Calculated properties

Crystal & Symmetry & System & Theory & Volume per atom [A^3/atom] & observed \\
\hline
Y$_2$CoGa$_8$ & P4/mmm & +2.4% isotropic strain within the (110) plane & MACE-MPA-0 (machine-learned potential) & 18.9 & - \\
CuFe2Co2Ni7 & P-4m2 & - & vdW-DF-cx & 10.6 & - \\
La$_2$MnSb$_4$ & P-4m2 & - & PET-OMat-S (machine-learned potential) & 29.2 & - \\
GeSi$_5$N$_8$ & I-4 & +0.75% axial strain in the [110] direction & GFN1-xTB (tight binding) & 10.7 & - \\
Ba3Al2Si2 & Immm & - & PBEsol & 30.3 & volume 29.86 Å³/atom (diffraction) \\
CuBiAsCl & R3m & - & MACE-MPA-0+D3(BJ) (machine-learned potential) & 26.8 & - \\
BaAl2ZrSe6 & I-42m & - & PBE & 23.9 & - \\
TaMoN$_2$Br$_2$ & P-6m2 & - & PBE+D3(BJ) & 15.0 & - \\
ScGaN$_2$ & R-3m & - & PBEsol & 10.3 & - \\
Ba$_2$ZrTiSe$_6$ & Pmm2 & - & PBE & 28.1 & - \\
CoPt3Ge4 & Pm & +0.75% biaxial strain in the (001) plane & r2SCAN & 15.6 & - \\
C & Fd-3m & -0.5% biaxial strain in the (001) plane & LCBOP (force field) & 5.6 & unstrained C (Fd-3m): volume 5.67 Å³/atom (diffraction) \\
titanium(IV) sulfide (TiS$_2$) & P-3m1 & - & PBE+D3(BJ) & 17.9 & volume 19.14 Å³/atom (diffraction) \\
Na$_4$FeO$_3$ & Cc & +2% axial strain in the [001] direction & PET-OMat-S (machine-learned potential) & 15.6 & unstrained Na4FeO3 (Cc): volume 14.99 Å³/atom (diffraction) \\
L10 AuAg & P4/mmm & -0.5% isotropic strain within the (100) plane & PBE & 17.7 & - \\
PbZnTe$_2$ & P-6m2 & - & rev-vdW-DF2 & 37.6 & - \\
tungsten mononitride (WN) & P6$_3$mc & - & RPBE & 12.0 & WN (P-6m2): volume 10.23 Å³/atom (diffraction) \\
Ga4NAs2Sb & Pmm2 & - & r2SCAN & 20.8 & - \\
Mg$_3$Se$_2$Te & P3m1 & -0.75% isotropic strain within the (0001) plane & WC & 28.6 & - \\
Ga$_3$NPAs & Cm & - & PBEsol & 17.5 & - \\
ScLuO$_3$ & P3m1 & - & PBE & 12.0 & - \\
TaNb$_2$N$_3$ & P-6m2 & - & PET-OMat-S (machine-learned potential) & 11.1 & - \\
InGaAlP$_3$ & P3m1 & - & r2SCAN & 22.1 & - \\
NaLiMn$_2$O$_4$ & P2 & -1% axial strain in the [001] direction & SevenNet-0+D3(BJ) (machine-learned potential) & 10.3 & - \\
hafnium titanate (HfTiO$_4$) & I4$_1$/amd & - & PBEsol & 12.0 & - \\
Ba2ZrSnO6 & P4/mmm & +1% uniaxial strain along [100] & r2SCAN & 14.6 & - \\
Pb2NbSnO6 & P4/mmm & - & SevenNet-l3i5 (machine-learned potential) & 14.0 & - \\
hafnium mononitride (HfN) & P6$_3$/mmc & -1% isotropic strain within the (0001) plane & PET-MAD-S 1.6 (machine-learned potential) & 11.3 & unstrained HfN (Fm-3m): volume 11.53 Å³/atom (diffraction) \\
Sc6HgAlC2 & P4/mmm & -2.25% biaxial strain in the (001) plane & PBEsol & 17.3 & - \\
MgCu2-type ZrV$_2$ & - & - & PBEsol & 15.9 & volume 17.23 Å³/atom (diffraction) \\
SrGeF$_2$I$_2$ & R-3m & - & LDA & 24.6 & - \\
Cd2Zn3Se4Te & Imm2 & - & revPBE & 28.8 & - \\